Simulation summary

## CaGe2O5 in P-1, Si substituting for O (site 1 of 5), 1 in 20
HSE06 hybrid DFT results
lattice parameter along the a axis: 5.489 angstrom
cell length b: 6.009 angstrom
lattice constant c: 6.897 angstrom
mean dopant–neighbour distance over the 2 closest atoms: 2.004 angstrom
relative change in volume per atom: 5.824 %

## chalcopyrite CuGaSe$_{2}$, Mo$_{Cu}$, substituted fraction x = 1/8
r2SCAN meta-GGA results
lattice parameter along the a axis: 5.641 angstrom
lattice constant c: 11.19 angstrom
mean dopant–neighbour distance over the 4 closest atoms: 2.433 angstrom
relative change in volume per atom: 2.046 %

## GaAl2BAs4 in R3m, Ge substituting for Ga, 1 in 4
r2SCAN meta-GGA results
lattice parameter along the a axis: 3.882 angstrom
lattice constant c: 38.11 angstrom
mean dopant–neighbour distance over the 4 closest atoms: 2.450 angstrom
relative change in volume per atom: 0.505 %

## Hf$_{3}$Ge$_{2}$ in P4/mbm, Li$_{Hf}$ (4-fold site), substituted fraction x = 1/18
r2SCAN meta-GGA results
lattice parameter along the a axis: 7.080 angstrom
lattice constant c: 3.724 angstrom
mean dopant–neighbour distance over the 4 closest atoms: 2.754 angstrom
relative change in volume per atom: -0.445 %

## gamma-TeO$_{2}$ in P2$_{1}$2$_{1}$2$_{1}$
r2SCAN meta-GGA results
lattice parameter along the a axis: 4.433 angstrom
cell length b: 4.882 angstrom
lattice constant c: 8.784 angstrom
measured: a = 4.351, b = 4.898, c = 8.576 Å (diffraction, on the paper's own axes)

## CaY$_{2}$Al$_{9}$ in R-3m, Sr$_{Y}$, substituted fraction x = 1/8
r2SCAN meta-GGA results
lattice parameter along the a axis: 5.626 angstrom
lattice constant c: 26.26 angstrom
mean dopant–neighbour distance over the 16 closest atoms: 3.356 angstrom
relative change in volume per atom: 0.953 %

## AsP$_{3}$, Se$_{As}$ in a sheet, substituted fraction x = 1/12
HSE06 hybrid DFT results
lattice parameter along the a axis: 3.318 angstrom
cell length b: 5.815 angstrom
distance between the outermost atomic planes: 1.966 angstrom
mean dopant–neighbour distance over the 3 closest atoms: 2.564 angstrom
relative change in area per atom: 0.209 %

## Li$_{2}$PtO$_{3}$ in C2/m, Mg$_{Li}$ (site 1 of 3), substituted fraction x = 1/12
r2SCAN meta-GGA results
lattice parameter along the a axis: 5.217 angstrom
cell length b: 9.053 angstrom
lattice constant c: 5.092 angstrom
mean dopant–neighbour distance over the 6 closest atoms: 2.101 angstrom
relative change in volume per atom: 1.425 %